First-principles data

Calculations on cubic IrRhZnGa in F-43m, #216 with vdW-DF-C09 yield a density of states within about 0.2 eV of the Fermi energy of 0.251 states/eV per atom and an average band velocity magnitude at EF of 8.934 10⁵ m/s.
Calculations on VW in Fd-3m (+1.5% biaxial strain in the (111) plane) with WC yield a density of states within about 0.2 eV of the Fermi energy of 0.904 states/eV per atom and an average band velocity magnitude at EF of 5.083 10⁵ m/s.
With PET-OMAD-S (machine-learned potential), we obtain for orthorhombic Ag2HgSiS2Te2 in Fmm2, #42 (remark: without LO-TO splitting) a highest optical phonon frequency at Γ of 473 1/cm.
Calculations on tetragonal copper aluminum telluride in P-4m2, #115 with N12-SX yield a calculated direct band gap of 1.733 eV. As measured, CuAlTe2 (I-42d) has a band gap of 2.06 eV.
Calculations on TaNb2Rh3 in P4/mmm with r²SCAN yield a formation enthalpy of -0.47 eV per atom.
With MS-PBEl, we obtain for orthorhombic Au3Pd in Pmm2, #25 a formation enthalpy of -0.05 eV per atom. As measured, Au3Pd (alloy, Fm-3m) has a formation enthalpy of -32 kJ/mol (298 K, direct reaction calorimetry).
With GGA-PBEsol, we obtain for tetragonal Sr2HfSe4 in I4/mmm, #139 an elastic tensor component C44 of 12.51 GPa, a Poisson's ratio (Voigt–Reuss–Hill average) of 0.327, a polycrystalline longitudinal sound velocity of 3.870 km/s, a transverse elastic wave velocity in the polycrystal of 1.963 km/s and an elastic-constant Debye temperature TD of 214.3 K.
Calculations on cubic RhPtAs in F-43m, #216 with LDA (VWN) yield a density of states within about 0.2 eV of the Fermi energy of 0.778 states/eV per atom and an average band velocity magnitude at EF of 3.062 10⁵ m/s.